HSE12+SOC gives stannite-type HgCu2GeS4 ((100) plane strained biaxially by +2%) a calculated lowest direct band-gap energy E_dir of 1.559 eV, an E(ε) − E(0) of 3.945 meV per atom and a mean in-plane stress σ∥ (positive = tensile) of 1.557 GPa. Experiment gives unstrained HgCu2GeS4 (high-temperature orthorhombic, Pmn21) a band gap of 1.6 eV.

PBEsol gives AuAgNi2Se8 (#12) a formation enthalpy of -0.17 eV atom⁻¹.

HSE06 predicts that Ti3PO2 (#164) has a formation enthalpy of -1.80 eV atom⁻¹.

r²SCAN+rVV10 gives Sn3MoS2Se6 (#156) (remark: doubtful: the average over energy may be far from the value at the Fermi level itself, and can even change the other way) a DOS near EF (about ±0.4 eV) of 0.265 states/eV per atom.

PBEsol predicts that Cd4SrBaO6 (#12) has a calculated lowest direct band-gap energy E_dir of 0.895 eV.

PBEsol gives LaCdPTe (R-3m) a lowest zone-center optical phonon frequency (negative if imaginary) of 25.93 cm⁻¹.

MS-PBEl gives C2N2S3 (Pnma) (remark: doubtful: it includes the strain energy of another functional's geometry) a formation enthalpy of 0.48 eV atom⁻¹.

HSE06 gives Cu2La2O5 (#84) an average volume per atom of 13.5 Å³ per atom. As measured, Cu2La2O5 (Pbam) has a volume of 12.44 Å³/atom (10 K, diffraction).

r2SCAN gives Zr3HfY4O14 (#166) an average electron effective mass of 0.75 m_e.

rVV10 gives Sc4SeS2 (#166) an average volume per atom of 20.1 Å³ per atom.

PBEsol predicts that SnIn2Fe6Sb (#187) (spin polarisation off) has an average volume per atom of 15.0 Å³ per atom.

PBEsol gives Fe (#225) a unit cell dimension a of 3.410 Å, a ρ of 9.354 g cm⁻³, a mean NN distance of 2.411 Å, a shortest Fe–neighbor distance in the first coordination shell of 2.411 Å and a longest Fe–X distance (X = first-shell neighbor) of 2.411 Å. Experiment gives Fe (Fm-3m) a = 3.59 Å (fcc, metastable fcc phase). Experiment gives Fe (α, bcc, Im-3m) a density of 7.85 g/cm³ (293 K).

vdW-DF3-opt1 predicts that Cu3AgO4 (Cmmm) has a DOS near EF (about ±0.4 eV) of 0.553 states/eV per atom.

MACE-MPA-0 (machine-learned potential) predicts that Nb2AlGa (F222) has an average volume per atom of 16.6 Å³ per atom.

r2SCAN predicts that MoW3Nb (#42) (external pressure of 2 GPa) has a unit cell dimension a of 3.177 Å, a b of 4.498 Å, a c-axis lattice parameter of 22.58 Å, a ρ of 15.24 g cm⁻³, a mean NN distance of 2.730 Å and a shortest Mo–neighbor distance in the first coordination shell of 2.720 Å.

r²SCAN0 predicts that vysotskite (PdS) (P42/m) has a calculated lowest direct band-gap energy E_dir of 1.938 eV. In experiments on it, the band gap is 1.6 eV.

PBEsol predicts that Fe5VTa4 (#123) (remark: without LO-TO splitting) has a maximum zone-center phonon frequency (no LO-TO splitting) of 274 cm⁻¹.

r2SCAN gives NaCl-type ZnPo a longitudinal acoustic velocity (polycrystalline average) of 3.055 km/s, a transverse acoustic velocity vT in polycrystalline form of 1.558 km/s and a θD from the mean sound velocity of 175.8 K.

PET-OMat-S (machine-learned potential) predicts that Ag2SnSbS4 (P2/m) (remark: without LO-TO splitting) has a maximum zone-center phonon frequency (no LO-TO splitting) of 237 cm⁻¹.

SCAN+rVV10 gives ZnCdPb2Se4 (#6) (remark: doubtful: it includes the strain energy of another functional's geometry) a formation enthalpy of -0.51 eV atom⁻¹.

r2SCAN predicts that Ca2LiGa3Al4 (P-4m2) (on the lattice of Ca2CuGa3Al4) has a DOS near EF (about ±0.2 eV) of 0.215 states/eV per atom, a Voigt–Reuss–Hill shear modulus of 46.04 GPa, a Hill Young's modulus EH of 112.7 GPa, a C11 of 118.7 GPa, a C12 of 41.70 GPa and a C13 of 36.66 GPa.

PET-OMAD-S (machine-learned potential) gives Pb3WO6 (Fm-3m) an average volume per atom of 15.7 Å³ per atom.

LDA predicts that MnNiSeS3 (Cm) has a calculated bandgap energy of 0.00 eV.

LDA+U gives Ti2NiFeO6 (#146) a maximum atom-resolved spin moment of 3.607 μB.